Simulation summary

Compound	Symmetry	System	Method	Remark	Result	observed
orthorhombic Sn<sub>3</sub>SiO<sub>8</sub>	Cmmm, No. 65	+3% (100) biaxial strain, out-of-plane dimension fixed	BLYP	-	computed E<sub>g</sub>^dir 0.521 eV	-
monoclinic IrCo<sub>5</sub>	C2/m, No. 12	-	DFT-PBEsol	-	lattice parameter a 8.292 Å; b-axis lattice constant 2.537 Å; cell length c 6.976 Å; mass density 12.14 g/cm3; mean nearest-neighbour (NN) spacing 2.445 Å; ∠(a, c) of the conventional cell 114.8 °	-
hexagonal VBC	P-6m2, No. 187	(11-20) plane strained biaxially by -1.2%	MACE-MPA-0 (machine-learned potential)	-	strain-induced change in total energy 3.815 meV/atom; mean biaxial stress (tension positive) -6.918 GPa	-
hcp yttrium	P6<sub>3</sub>/mmc, No. 194	-	DFT-PBEsol	-	DOS near E<sub>F</sub> (about ±0.2 eV) 1.992 states/eV per atom; ⟨v<sub>F</sub>⟩ 2.690 10⁵ m/s	-
InGa3N3As	P3m1	-	optB88-vdW	doubtful: the k-mesh, or the interpolation on it, may be too coarse	DOS near E<sub>F</sub> (about ±0.2 eV) 0.117 states/eV per atom	-
hexagonal carbon dioxide (CO<sub>2</sub>)	P6<sub>2</sub>22, No. 180	-	PET-MAD-S 1.6+D3(BJ) (machine-learned potential)	-	lowest zone-center optical phonon frequency (negative if imaginary) -258.9 cm^-1	-
B32 LiCd	-	-	DFT-r2SCAN	-	DOS near E<sub>F</sub> (about ±0.2 eV) 0.316 states/eV per atom; ⟨v<sub>F</sub>⟩ 10.80 10⁵ m/s	-
cubic niobium carbide (NbC)	Fm-3m, No. 225	same cell size and shape as HfC	DFT-PBE	-	mean nearest-neighbour (NN) spacing 2.324 Å; average distance from the Nb site to its 6 nearest neighbors 2.324 Å	-
rhombohedral barium titanate	R3m, No. 160	P = 5 GPa	DFT-PBE	without LO-TO splitting	highest Γ-point phonon frequency 519 cm^-1	BaTiO3 (R3m) at ambient pressure: highest zone-centre phonon 522 cm⁻¹ (single crystal, Raman scattering)
trigonal WMoN<sub>2</sub>	P-3m1, No. 164	(0001) plane strained biaxially by -0.5%	DFT-PBEsol	-	DOS near E<sub>F</sub> (about ±0.2 eV) 0.431 states/eV per atom; ⟨v<sub>F</sub>⟩ 7.502 10⁵ m/s; strain-induced change in total energy 1.162 meV/atom; mean biaxial stress (tension positive) -3.639 GPa	-
PbGe2WO8	Cmm2	-	MACE-MPA-0 (machine-learned potential)	-	compression modulus 145 GPa	-
Sc<sub>2</sub>Ge<sub>2</sub>Se<sub>5</sub>	-	sheet, in-plane ε<sub>xx</sub> = ε<sub>yy</sub> = -1%	DFT-HSE06	-	ionization energy 5.64 eV	-
ThCr2Si2-type BaCo<sub>2</sub>As<sub>2</sub>	-	↑↓↑↓ spin stacking of (100) planes	DFT-PBE	-	mass density 6.852 g/cm3; mean nearest-neighbour (NN) spacing 2.540 Å	-
ScGeBiTe<sub>4</sub>	-	sheet	DFT (LDA)	doubtful	ionization energy 5.95 eV	-
rhombohedral BaHgF<sub>4</sub>	R-3m, No. 166	-	PBE0@PBE	-	computed E<sub>g</sub>^dir 5.266 eV	-
orthorhombic lithium gallium selenide (LiGaSe<sub>2</sub>)	Ima2, No. 46	-	DFT-PBEsol	-	compression modulus 39 GPa	-
In3AlPAs3	R3m	-0.75% biaxial strain in the (0001) plane	PBE+D3(BJ)	-	harmonic mean of the directional hole effective masses 0.092 mₑ	-
In4P2AsSb	R3m	+0.8% biaxial strain in the (0001) plane	GFN1-xTB (tight binding)	-	atomic volume 28.9 Å³/atom	-
rhombohedral InGaSe<sub>2</sub>	R3m, No. 160	-	SevenNet-0+D3(BJ) (machine-learned potential)	-	elastic stiffness coefficient c<sub>44</sub> 7.59 GPa	-
tetragonal CdHgSe<sub>2</sub>	P-4m2, No. 115	(001) plane strained biaxially by -3%	DFT (LDA)	-	strain-induced change in total energy 6.359 meV/atom; mean biaxial stress (tension positive) -1.246 GPa	-
rhombohedral Ge<sub>3</sub>Si<sub>7</sub>	R3m, No. 160	-	r²SCAN+rVV10	doubtful: it includes the strain energy of another functional's geometry	ΔH<sub>f</sub> 0.02 eV/atom	-
W2MoSi6	C222	-1% biaxial strain in the (001) plane	DFT-PBE	-	atomic volume 13.4 Å³/atom	-
Y3LuO6	R3	+3.6% biaxial strain in the (0001) plane, other dimensions held	DFT-PBEsol	-	harmonic mean of the directional hole effective masses 1.295 mₑ	-
orthorhombic TaSiCSn	Pmn2<sub>1</sub>, No. 31	-	DFT-PBEsol	-	DOS near E<sub>F</sub> (about ±0.2 eV) 0.463 states/eV per atom	-
hexagonal CaAgAs	P6<sub>3</sub>/mmc, No. 194	+2% strain applied along the [11-20] axis	SevenNet-l3i5 (machine-learned potential)	-	strain-induced change in total energy 1.957 meV/atom; axial stress under uniaxial loading (tensile positive) 1.377 GPa	-
orthorhombic HfNbTi<sub>2</sub>O<sub>8</sub>	Cmmm, No. 65	-	DFT-r2SCAN	-	DOS near E<sub>F</sub> (about ±0.4 eV) 0.334 states/eV per atom; spin polarization near the Fermi level 58.16 %	-
CaC2-type barium peroxide	-	-	DFT-PBEsol	-	computed VBM–CBM gap 2.13 eV	-
PtPd5Si3	Amm2	-	PET-OMat-S (machine-learned potential)	-	lowest zone-center optical phonon frequency (negative if imaginary) 63.82 cm^-1	-
tetragonal HfWC<sub>2</sub>	P4/mmm, No. 123	same cell size and shape as HfTaC<sub>2</sub>	DFT-PBEsol	-	lowest zone-center optical phonon frequency (negative if imaginary) 130.4 cm^-1	-
monoclinic Ga<sub>4</sub>P<sub>3</sub>N	Cm, No. 8	(010) plane strained biaxially by +2.4%	DFT-PBE	-	atomic volume 19.1 Å³/atom	-
trigonal In<sub>3</sub>Ga<sub>5</sub>As<sub>8</sub>	P3m1, No. 156	-	PET-MAD-S 1.6 (machine-learned potential)	-	ΔH<sub>f</sub> -0.38 eV/atom	-
Mg3ZnS4	P-6m2	-	PBE+D4	-	ΔH<sub>f</sub> -1.32 eV/atom	-